CrCu₂Pt₉ (space group P4/mmm) / PBEsol+SOC / calculated electronic band gap: 0.00 eV
Nb12WO33 (space group C2), +1% biaxial strain in the (100) plane, other dimensions held / hybrid DFT (HSE06) / average nearest-neighbour interatomic distance: 1.848 angstrom / min. Nb–1NN distance: 1.777 angstrom / maximum first-shell bond length around niobium: 2.302 angstrom
CoPtRu₅Ta₅ (space group Imm2) / DFT (r2SCAN) / average DOS within approximately ±0.4 eV of the Fermi level: 0.712 states/eV per atom
C₁₆H₄F₆P₂O₂ (space group P1̄) / r2SCAN+D3(BJ) / formation energy from the elements: -0.43 eV/atom
Bi₃NiPt (space group P2₁/m), at 6 GPa / hybrid DFT (HSE06) / average DOS within approximately ±0.2 eV of the Fermi level: 0.358 states/eV per atom
chalcopyrite CdGeP2 (space group I-42d), I-4 order / PET-OMAD-S (machine-learned potential) / mean atomic volume: 22.1 Å^3/atom; vs lab value: CdGeP2 (I-42d): volume = 22.15 Å³/atom (diffraction)
CoMo2Ru3 (space group P-6m2), on the lattice of WMo2Ru3 / DFT (PBEsol) / average DOS within approximately ±0.2 eV of the Fermi level: 1.054 states/eV per atom / DOS spin polarization near E_F: -7.05 % / maximum spin magnetic moment on a single atom: 1.533 μ_B
Cd3MgS2Te2 (space group Pmm2), -0.8% biaxial strain in the (100) plane / hybrid DFT (HSE06) / calculated electronic band gap: 1.66 eV
Al₇P₆Sb (space group Cm), at 0.5 GPa / DFT (PBEsol) / calculated direct gap E_g,dir: 0.449 eV
CoFe₃Ta₄ (space group P4/mmm) / PBEsol+DMFT / largest paramagnetic-state d-shell local moment at long times: 0.958 μ_B / largest instantaneous d-electron local moment: 1.887 μ_B / quasiparticle mass renormalization: 2.336
C₇H₈Cl₂O₄ (space group C2), at 2 GPa / r2SCAN0 / calculated direct gap E_g,dir: 6.334 eV
Be₃MgSe₄ (space group P4̄3m) / rSCAN / electron band mass: 0.40 m_e
AlAs₂In₂P (space group P3m1), at 6 GPa / hybrid DFT (HSE06) / cell length a: 4.056 angstrom / cell length c: 19.97 angstrom / density: 5.107 g cm⁻³ / average nearest-neighbour interatomic distance: 2.454 angstrom / min. Al–1NN distance: 2.389 angstrom / maximum first-shell bond length around aluminum: 2.447 angstrom
La₃Mg₄Tb (space group P4/mmm) / SevenNet-l3i5 (machine-learned potential) / bulk modulus B: 37 GPa
SSnTe (space group F4̄3m), on the lattice of ReSTe / DFT (r2SCAN) / average nearest-neighbour interatomic distance: 2.600 angstrom / average Sn-site bond length (3 nearest neighbors): 2.518 angstrom
CuMn₃P₄Sr₂ (space group P4̄m2) / SOGGA11 (remark: doubtful: it includes the strain energy of another functional's geometry) / formation energy from the elements: -0.67 eV/atom
lead zinc tungstate (space group Fm3̄m) / DFT (PBEsol) / electron band mass: 1.37 m_e
Mg2Rh2Ga3 (space group C2/m) / SevenNet-l3i5 (machine-learned potential) (remark: doubtful: it relaxed to a cell whose proportions differ from the given one's by over 8%; without LO-TO splitting) / maximum zone-center phonon frequency (no LO-TO splitting): 226 cm^-1
Ba2In (space group P-62m) / DFT (PBEsol) (remark: doubtful) / average DOS within approximately ±0.2 eV of the Fermi level: 1.200 states/eV per atom
GeS₃Sn, freestanding sheet, +3% biaxial strain in its plane / HSE06@PBE / E_vac − E_VBM: 6.34 eV
CaCoS2O8 (space group C2/m), -0.5% uniaxial strain along [100] / DFT (r2SCAN) / maximum spin magnetic moment on a single atom: 2.729 μ_B / energy difference ΔE with respect to the unstrained lattice: 0.163 meV per atom / uniaxial stress (tension positive): -0.381 GPa
CoIn₄ (space group Ibam), on the lattice of Mg4Co / HSE12 (remark: doubtful) / net magnetic moment μ: 0.30 μ_B/atom
GeNi₂SiSr (space group I4mm) / PBEsol+SOC / average DOS within approximately ±0.2 eV of the Fermi level: 0.623 states/eV per atom
MgTe₂Zr (space group P6₃/mmc), at 2 GPa / hybrid DFT (HSE06) / calculated direct gap E_g,dir: 0.763 eV / hole eff. mass (directional harmonic avg.): 0.601 m_e